PBEsol run on CuHf32C28S8 (R3m) finished: atomic volume = 13.5 A^3/atom
RPBE run on Cu3OCl2 (Imm2), (010) face, slab: large (remark: relaxed again to a volume 12% larger than its try's) finished: E_ads(O) from RPBE = 2.38 eV, energy of adsorption of OOH (GGA-RPBE) = 4.36 eV, E_ads(O) − E_ads(OOH) (RPBE) = -1.97 eV
HSE06 run on CdZnSeS (I212121) finished: calculated band-gap energy = 2.20 eV [observed: Cd0.5Zn0.5S0.5Se0.5 (wurtzite, P63mc): band gap 2.43 eV (film, 300 K, optical transmission)]
r2SCAN+rVV10 run on MgSrTe2 (I4/mcm) finished: calculated minimum vertical gap between the valence and conduction bands = 1.93 eV
r2SCAN+U run on IrPtNi2O8 (Cmmm) finished: E_form = -0.88 eV per atom
r2SCAN run on ZnMg8N6 (P63/mcm) finished: bulk modulus B = 121 GPa
r2SCAN run on Th2KN3 (P-3m1) finished: theoretical density = 7.88 g/cm³, E_coh = 5.97 eV per atom
r2SCAN run on Bi7BePd15Ni (P1) finished: net spin moment = 0.00 μ_B/atom